| Crystal | Symmetry | System | Method | Remark | Result | experiment |
|---|---|---|---|---|---|---|
| rhombohedral Ba2BiTaO6 | R-3 | -2% biaxial strain in the (0001) plane | revTPSS | - | strain energy 9.105 meV per atom; avg. in-plane stress (+ = tension) -4.364 GPa | - |
| hexagonal TaAl | P-6m2 | - | DFT-PBE | - | cell volume per atom 17.3 A^3/atom | - |
| marcasite-type iron diselenide | Pnnm | -1% biaxial strain in the (010) plane | SevenNet-l3i5 (machine-learned potential) | without LO-TO splitting | top zone-centre optical mode 319 cm⁻¹ | - |
| cubic barium yttrium niobate | Fm-3m | - | DFT-PBEsol | - | Hill shear modulus 82.14 GPa; Hill Young's modulus EH 208.1 GPa; single-crystal elastic constant C11 299.4 GPa; single-crystal elastic constant C12 73.06 GPa; single-crystal elastic constant C44 66.14 GPa | Young's modulus 217 GPa (nanoindentation) |
| cubic KSb2 | Fd-3m | on the lattice of KBi2 | DFT (r2SCAN) | doubtful | density of states within about 0.2 eV of the Fermi energy 0.829 states/eV per atom | - |
| MoReS2Se2 | P-6m2 | +3.6% biaxial strain in the (0001) plane | DFT (r2SCAN) | - | density of states within about 0.2 eV of the Fermi energy 0.611 states/eV per atom | - |
| monoclinic ordered Cd0.5Zn0.5S | Cm | +1% uniaxial strain along [001] | DFT-PBEsol | - | reciprocal of the direction-averaged inverse hole effective mass 0.320 mₑ; strain energy 0.438 meV per atom; uniaxial stress (tension positive) 0.713 GPa | - |
| orthorhombic NbW5 | Cmmm | - | DFT-PBE | - | density of states within about 0.2 eV of the Fermi energy 0.382 states/eV per atom | - |